Simulation summary

| compound | symmetry | system | theory | remark | work function [eV] | expt. |
|---|---|---|---|---|---|---|
| trigonal zirconium telluride (ZrTe2) | P-3m1, No. 164 | 2D sheet, 5L | LDA | - | 5.10 | - |
| tetragonal Nb2RuPt intermetallic | P4/mmm, No. 123 | (110) face, film thickness 4.0 Å | r²SCAN | - | 4.37 | - |
| NiS | Fm-3m | (110) surface, 13.2 Å film | GGA-PBE | - | 4.93 | - |
| L10 FeNi | P4/mmm | (110) surface, 3.5 Å film | GGA-PBE | - | 4.59 | - |
| 6R-TaS2 | - | 2D sheet, 3L | PBE+D3(BJ) | - | 5.06 | TaS2 (P63/mmc): work function 5.6 eV |
| rhombohedral Si2CGe (11-20) | R3m, No. 160 | film thickness 8.4 Å | GGA-PBEsol | - | 4.43 | - |
| antifluorite Mg2Ge (311) | - | film thickness 9.6 Å | GGA-PBEsol | - | 4.04 | - |
| MoPt2-type VNi2 (110) | - | film thickness 6.1 Å | LDA | - | 4.93 | - |
| orthorhombic ordered Hf0.5Ti1.5N (010) | Amm2, No. 38 | film thickness 13.9 Å | GGA-PBEsol | - | 3.64 | - |
| orthorhombic nickel silicide (Ni2Si) | Pnma, No. 62 | (100) face, film thickness 9.8 Å | GGA-PBE | - | 4.73 | Ni2Si (Pnma): work function 4.94 eV |
| lutetium sulfide (LuS) | - | (001) slab, roughly 11 angstroms thick | LDA | - | 2.82 | - |
| rhombohedral ordered Ga0.5Al0.5N (11-20) | R-3m, No. 166 | film thickness 4.4 Å | GGA-PBE | - | 4.53 | - |
| trigonal Ti2NbAl3 intermetallic | P-3m1, No. 164 | (10-10) face, film thickness 15.6 Å | LDA | - | 4.22 | - |
| monoclinic cobalt nickel silicide (Co3Ni2Si10) | C2/m, No. 12 | (001) face, film thickness 8.1 Å | GGA-PBE | - | 4.85 | - |
| monoclinic zirconium titanium niobium nitride (Zr2TiNbN4) | C2/m, No. 12 | (010) face, film thickness 6.3 Å | GGA-PBEsol | - | 2.74 | - |
| hexagonal NbSSe | P63mc, No. 186 | 2D sheet, 2L | rev-vdW-DF2 | doubtful | 6.15 | - |
| cubic Fe (111) | Fm-3m, No. 225 | film thickness 9.8 Å | GGA-PBE | doubtful | 4.59 | Fe (bcc, Im-3m): work function 4.81 eV (single crystal, (111) face, photoemission) |
| trigonal PtCuSn2 intermetallic | P-3m1, No. 164 | (11-20) face, film thickness 8.2 Å | GGA-PBE | - | 4.34 | - |
| ordered Hf0.5Ti0.5Si | - | (010) slab, roughly 10 angstroms thick, using the ordered phase's crystallographic axes, outermost hafnium atoms replaced by tantalum | GGA-PBE | - | 4.27 | - |
| orthorhombic cobalt nickel silicide (CoNi2Si6) | Immm, No. 71 | (100) face, film thickness 3.8 Å | GGA-PBEsol | - | 4.72 | - |
| α-Ti | P63/mmc | (11-20) surface, 5.9 Å film | GGA-PBE | - | 3.17 | Ti (P63/mmc): work function 4.1 eV (approximate value, photoelectric threshold) |
| η2-AlCu (100) | C2/m, No. 12 | film thickness 15.9 Å | r²SCAN | - | 4.05 | - |
| orthorhombic lanthanum antimonide (LaSb2) | Cmce, No. 64 | (110) face, film thickness 9.0 Å | GGA-PBE | doubtful | 3.24 | - |
| tetragonal B2Te5 (100) | I4/m, No. 87 | film thickness 4.0 Å | GGA-PBE | - | 5.20 | - |
| osmium antimonide (OsSb2) | - | (100) slab, about 9 Å thick, with phosphorus in place of the outermost antimony | GGA-PBEsol | - | 5.02 | - |
| Rh | - | (311) film, about 11 Å thick, with Ru for the outermost Rh | GGA-PBEsol | - | 4.81 | - |
| Pt2CuZn | Fm-3m | (110) surface, 6.4 Å film | GGA-PBEsol | - | 5.23 | - |
| LuReNiAl | F-43m | (110) surface, 4.4 Å film | GGA-PBE | - | 3.05 | - |
| MoReS4 | Pm | sheet, 2 layers | r2SCAN+rVV10 | doubtful: the result may have an error that comes from the set-up or the analysis | 4.57 | - |
| trigonal barium titanium niobium sulfide (Ba2TiNbS6) | P-3m1, No. 164 | (10-10) face, film thickness 11.7 Å | GGA-PBEsol | - | 3.77 | - |
| ThCr2Si2-type BaRu2As2 (101) | I4/mmm, No. 139 | film thickness 7.9 Å | GGA-PBEsol | - | 3.90 | - |
| HfPtSe2Te2 | - | 2D sheet | LDA | doubtful | 4.56 | - |